compound, space group, case, theory, remark, result, experiment
(001) Au2Nb surface, Cmcm, film thickness 9.6 Å, SOGGA, "doubtful: the cells may differ in a second way, such as a distortion that only some of them made, so their differences needn't come from the stated change", "near-Fermi-level density of states (DOS, window half-width ≈ 0.2 eV) 0.521 states/eV per atom", -
(010) AuPd6Fe2 surface, Fmmm, film thickness 11.4 Å, r2SCAN, -, mean NN distance 2.654 Å; film thickness t from the outermost nuclear positions 9.467 Å; shortest nearest-neighbor distance 2.607 Å, -
Y4CaSrS8, R3m, "neutral antisite strontium on the yttrium sublattice (6-fold site), 28-site supercell, all Δμ = 0 relative to the elemental phases", PBEsol, -, formation energy 2.55 eV, -
PtSn2TaSe8, Pm, "sheet, layer number N = 1", r2SCAN+D3(BJ), -, cleavage energy 0.33 J m-2, -
MoW2TaSe8, P-6m2, "neutral selenium vacancy defect (site 1 of 4), calculated in a cell of 36 atoms", r2SCAN-L, -, "near-Fermi-level density of states (DOS, window half-width ≈ 0.4 eV) 0.275 states/eV per atom", -
CoPSe, P21/c, "sulfur substitutional on phosphorus, substitution level 1/8", HSE06, -, theoretical widest DOS gap near the Fermi level EF 0.627 eV; theoretical HOMO-LUMO gap 0.000 eV, -
AuCo4Ru4, I4/mmm, -, HSEsol, -, "near-Fermi-level density of states (DOS, window half-width ≈ 0.4 eV) 0.676 states/eV per atom; mixing energy relative to Ru4Au5 and Ru4Co5 in the I4/mmm structure 462.8 meV/atom", -
Nb2Zr2C3, R-3m, -, LDA, -, "near-Fermi-level density of states (DOS, window half-width ≈ 0.2 eV) 0.589 states/eV per atom", -
24R-SiC, R3m, "Pd substituting for Si (site 6 of 8), 3.12% Pd", r2SCAN, -, lattice constant a 3.086 Å; lattice parameter c 60.69 Å; average nearest-neighbor distance at the 4-coordinate dopant site 2.069 Å; per-atom volume change ΔV/V0 0.913 %, -
Ge3Te4, C2/m, -, LDA, -, V/N 27.2 Å^3/atom, -
(010) AgGeSiP3 surface, Cm, film thickness 7.5 Å, MS-B86bl, -, theoretical energy band gap 0.34 eV, -
In3P2Sb, P3m1, "neutral antisite phosphorus on the antimony sublattice (site 1 of 2), calculated in a cell of 48 atoms", r2SCAN, -, mean outward relaxation of the nearest neighbours around the defect -0.182 Å; maximum displacement of a host atom from its unrelaxed position 0.240 Å, -
(101) PtMg2 surface, I4/mcm, film thickness 6.3 Å, HSE06, doubtful, "near-Fermi-level density of states (DOS, window half-width ≈ 0.2 eV) 0.304 states/eV per atom", -
Pt3V, Pm-3m, -, r2SCAN, -, lattice constant a 3.898 Å, a = 3.87 Å (diffraction)
PdRh5Se8, I-4m2, "neutral antisite selenium on the rhodium sublattice (4-fold site), 28-site supercell, all Δμ = 0 relative to the elemental phases", HSE06, doubtful: it includes the strain energy of another functional's geometry, formation energy 1.58 eV, -
GaIrSrBa, R3m, -, r2SCAN+SOC, doubtful: it includes the strain energy of another functional's geometry, ΔHf -0.47 eV per atom, -
(001) MoV3 surface, Cmcm, film thickness 4.3 Å, vdW-DF3-opt2, -, theoretical energy band gap 0.00 eV, -
Mo2Ta2SSe7, Pm, "tellurium substitutional on selenium (site 4 of 7), substitution level 1/14", r2SCAN+D3(BJ), -, substitution energy 0.85 eV, -
(100) InMgCa surface, Pnma, film thickness 7.7 Å, SCAN+rVV10, -, work function φ 3.13 eV, -
Zr6NO, R-3, -, HSE06, -, "near-Fermi-level density of states (DOS, window half-width ≈ 0.4 eV) 0.453 states/eV per atom", -
D03 GaFe3, -, -, r2SCAN, -, "near-Fermi-level density of states (DOS, window half-width ≈ 0.4 eV) 0.746 states/eV per atom; spin polarisation near the Fermi level -55.77 %; maximum local spin moment 2.723 μ_B", ordered moment 2.5 μB (for Fe)
Sc3Co2In4, P-6, "neutral Co-on-Sc antisite, 27-atom cell", LDA, -, "near-Fermi-level density of states (DOS, window half-width ≈ 0.4 eV) 0.749 states/eV per atom; spin polarisation near the Fermi level -15.92 %; net spin magnetisation per cell 3.561 μ_B; maximum local spin moment 1.579 μ_B", -
Al3Ni3PtCo, P4mm, "neutral antisite nickel on the cobalt sublattice, calculated in a cell of 32 atoms", BEEF-vdW, -, "near-Fermi-level density of states (DOS, window half-width ≈ 0.4 eV) 0.691 states/eV per atom", -
NiBiF6, R-3, "cadmium substitutional on nickel, substitution level 1/4", HSE06, doubtful: it includes the strain energy of another functional's geometry, substitution energy 0.68 eV, -
Sr5Ge2Sb, Fmmm, "neutral antimony vacancy defect, calculated in a cell of 32 atoms", HSE06, -, "near-Fermi-level density of states (DOS, window half-width ≈ 0.4 eV) 0.267 states/eV per atom", -
(110) ZnBa surface, Pm-3m, film thickness 5.6 Å, r2SCAN, -, "near-Fermi-level density of states (DOS, window half-width ≈ 0.2 eV) 1.124 states/eV per atom", -
MgNaSb, P4/nmm, -, HSE12, -, theoretical widest DOS gap near the Fermi level EF 1.799 eV; theoretical HOMO-LUMO gap 1.799 eV, -
(110) Cu5Co2 surface, I4/mmm, film thickness 8.8 Å, r2SCAN, -, mean NN distance 2.463 Å; film thickness t from the outermost nuclear positions 7.080 Å; shortest nearest-neighbor distance 2.392 Å, -
(100) Al2Ta3 surface, P4/mbm, film thickness 17.3 Å, HSE06, -, work function φ 4.29 eV, -
Mg2Cd3STe4, Imm2, "(100) surface, 9.0 Å film", r2SCAN, -, electron affinity (EA) 3.51 eV, -
Au4Ag3, Immm, -, PET-OMAD-S (machine-learned potential), -, V/N 16.8 Å^3/atom, -
(111) ReTl2Cl6 surface, Fm-3m, film thickness 5.6 Å, PBEsol+SOC, not the ground state; doubtful: it includes the strain energy of another functional's geometry, E_surf 0.04 J m-2, -